{"formula": "Hf2ZrNiPd3As4", "sg": "Pm", "xc": "r²SCAN", "mean atomic volume [Å³ per atom]": 17.6}
{"formula": "C20H14N4", "sg": "#2", "xc": "r2SCAN+rVV10", "mean atomic volume [Å³ per atom]": 9.5, "observed": "volume 10.10 Å³/atom (150 K, diffraction)"}
{"formula": "Na2NpMoO6", "sg": "#14", "xc": "r2SCAN+U", "mean atomic volume [Å³ per atom]": 12.5}
{"formula": "CaPtRhO6", "sg": "#163", "xc": "r²SCAN", "mean atomic volume [Å³ per atom]": 12.8}